Computed values

formula, space group, theory, lattice constant a [Å], lattice constant c [Å], experiment
rhombohedral PrAlO3, -, AM05, 5.345, 12.941, "a = 5.334, c = 12.984 Å (neutron powder diffraction)"
CaWO4, I41/a, PBE+U, 5.309, 11.503, "a = 5.242, c = 11.372 Å (scheelite, 298 K, X-ray diffraction)"
LiSn2As2, R-3m, PBE, 4.044, 25.561, -
CdI2-type SnSe2, -, optB86b-vdW, 3.857, 6.106, "a = 3.81, c = 6.14 Å (single crystal)"